Measurements on unstrained SrSb2O6 (P-31m) find a band gap of 5.0 eV (powder, optical). According to DFT-LDA, PbSb2O6-type SrSb2O6 (space group P-31m) (-3% uniaxial strain along [0001], other dimensions held) has a calculated energy band gap of 2.9 eV.
According to HSE06@PBE, Ca2HfZrO6 (space group P4/mmm) has a calculated energy band gap of 5.4 eV.
According to r2SCAN+rVV10, ordered Hf0.5Zr0.5O2 (space group P21/c) has a calculated energy band gap of 4.3 eV.
According to DFT-LDA, CuSbPCl (space group P3m1) (-2.25% biaxial strain in the (0001) plane) has a calculated energy band gap of 0.4 eV.
As measured, unstrained Ni (Fm-3m) has a band gap of 0 eV (a metal, no gap). According to DFT (r2SCAN), Ni (-0.75% uniaxial strain along [110]) has a calculated energy band gap of 0.0 eV.
At the GLLB-SC level, ordered Hf0.25Ti0.75O2 (space group Cm) shows a calculated energy band gap of 5.1 eV.
At the DFT (PBE) level, a two-dimensional crystal of GeTe shows a calculated energy band gap of 0.6 eV.
According to PBE+D3(BJ), KNa2SbCl6 (space group P4/m) has a calculated energy band gap of 1.0 eV.
Experimentally, Ga0.5Al1.5O3 (alloy, R-3c) has a band gap of 7.88 eV (film, XPS energy-loss onset). At the PBEsol+D3(BJ) level, ordered Ga0.5Al1.5O3 (space group R3) shows a calculated energy band gap of 4.7 eV.
According to optB88-vdW, a two-dimensional crystal of SnSSe (-1.2% uniaxial strain along a shortest lattice vector) has a calculated energy band gap of 0.8 eV.
At the DFT (PBE) level, CrNi3Tl2Se4 (space group P-4m2) (+0.5% uniaxial strain along [001]) shows a calculated energy band gap of 0.0 eV.
At the DFT (PBEsol) level, Zr2PtNiSi4 (space group Pm) shows a calculated energy band gap of 0.0 eV.
At the PBE+D3(BJ) level, ordered In0.25Ga0.75S (space group P3m1) shows a calculated energy band gap of 1.3 eV.
At the DFT (PBE) level, ordered Sc0.75Ga0.25N (space group Pm) shows a calculated energy band gap of 1.2 eV.
When LiBr (Fm-3m) is measured, the band gap is 7.6 eV (rock salt, mostly low-temperature values). At the HSE06@PBE level, B1 LiBr shows a calculated energy band gap of 6.2 eV.
Experiment gives Al0.75Ga0.25As (alloy, F-43m) a band gap of 2.0 eV (300 K, indirect, Schottky barrier photoresponse). At the GW (G₀W₀@PBE) level, ordered Al0.75Ga0.25As (space group P-43m) shows a calculated energy band gap of 1.7 eV.